Simulation summary

Compound & Symmetry & Case & Method & Volume [Å³/atom] & measured \\
\hline
monoclinic ordered TiS0.5Se0.5Te & Pm & - & r²SCAN+rVV10 & 24 & - \\
Ca2NI & P63/mmc & at 0.5 GPa & SevenNet-0 (machine-learned potential) & 23 & - \\
TiCoPtAl intermetallic & I$\bar{4}$m2, tetragonal & - & HSE06 hybrid DFT & 13 & - \\
Si3C & P3m1 & - & GFN1-xTB (tight binding) & 16 & - \\
silicon carbide (SiC) & P3m1, trigonal & (11$\bar{2}$0) plane strained biaxially by +1.5% & DFT (PBEsol) & 11 & unstrained SiC (R3m): volume = 10.33 Å³/atom (diffraction) \\
lead cadmium telluride Pb$_3$CdTe$_4$ & Pmmm, orthorhombic & (001) plane strained biaxially by -1% & HISS+SOC & 32 & - \\
magnesium zinc cadmium telluride MgZn$_5$CdTe$_7$ & Cm, monoclinic & - & r²SCAN+rVV10 & 30 & - \\
WV$_2$C$_2$Si & P6$_3$/mmc, hexagonal & - & DFT (PBEsol) & 11 & - \\
Ag$_8$Al intermetallic & I4/mmm, tetragonal & (110) plane strained biaxially by +1.5% & HISS & 18 & - \\
cobalt monoboride (CoB) & Pnma, orthorhombic & (001) plane strained biaxially by -0.8% & DFT (PBEsol) & 7 & unstrained CoB (Pnma): volume = 7.86 Å³/atom (diffraction) \\
CoRh$_2$Pt intermetallic & I$\bar{4}$m2, tetragonal & - & DFT (PBEsol) & 13 & - \\
MgSn$_5$ intermetallic & P$\bar{6}$2m, hexagonal & - & SevenNet-0 (machine-learned potential) & 27 & - \\
Pb3GeTe8 & P422 & - & HSE06 hybrid DFT & 32 & - \\
Ti$_6$PdAg intermetallic & Pm$\bar{3}$, cubic & - & MS2 & 16 & - \\
Ba$_2$Zn$_4$AlGaSn$_2$ & Amm2, orthorhombic & - & HSE06 hybrid DFT & 24 & - \\
La$_4$PAsSb$_2$ & P2/m, monoclinic & uniaxially strained by -0.5% along [001] & HSE06 hybrid DFT & 31 & - \\
AgZn$_2$Ga intermetallic & R3m, rhombohedral & - & HISS & 16 & - \\
Ta3Sn2PbSe6 & P-62m & - & MS-PBEl & 24 & - \\
AlB2-type niobium diboride & - & (10$\bar{1}$0) plane strained biaxially by +0.8% & r2SCAN meta-GGA & 9 & - \\
TaPd$_2$ intermetallic & Immm, orthorhombic & (100) plane strained biaxially by -0.75% & DFT (PBEsol) & 15 & unstrained TaPd2 (Immm): volume = 15.36 Å³/atom (diffraction) \\
CuGeP$_2$ & I$\bar{4}$2d, tetragonal & (001) plane strained biaxially by +2% & r2SCAN meta-GGA & 19 & - \\
silver aluminum telluride (AgAlTe$_2$) & Pmn2$_1$, orthorhombic & (100) plane strained biaxially by +1.6% & DFT (PBEsol) & 31 & unstrained AgAlTe2 (I-42d): volume = 29.31 Å³/atom (diffraction) \\
hexagonal LiIBr2 & P63/mmc & +2% uniaxial strain along [1-100] & MACE-MPA-0 (machine-learned potential) & 31 & - \\
iridium silicide Ir$_2$Si & Fm$\bar{3}$m, cubic & - & DFT (PBEsol) & 15 & - \\
Sc$_2$GeO$_5$ & Cmc2$_1$, orthorhombic & - & rigid-ion Morse (force field) & 12 & Sc2GeO5 (C2/c): volume = 12.69 Å³/atom (diffraction) \\
Ge3Si & Pmma & -1.5% biaxial strain in the (010) plane & r2SCAN meta-GGA & 22 & - \\
InAl$_4$As$_3$P$_2$ & Imm2, orthorhombic & - & DFT (PBEsol) & 23 & - \\
BaAu$_2$AgZn$_2$ intermetallic & C2/m, monoclinic & - & r²SCAN+D3(BJ) & 22 & - \\
PbBe3TeSSe2 & Cm & - & PBEsol+D3(BJ) & 20 & - \\
Al$_4$PAs$_2$Sb & R3m, rhombohedral & uniaxially strained by +3% along [0001] & SOGGA & 24 & - \\
sodium lithium thallium iodide Na$_2$LiTlI$_4$ & Cmmm, orthorhombic & (010) plane strained biaxially by -1% & r2SCAN meta-GGA & 34 & - \\
Ti2Te & P63/mmc & - & r²SCAN+rVV10 & 20 & - \\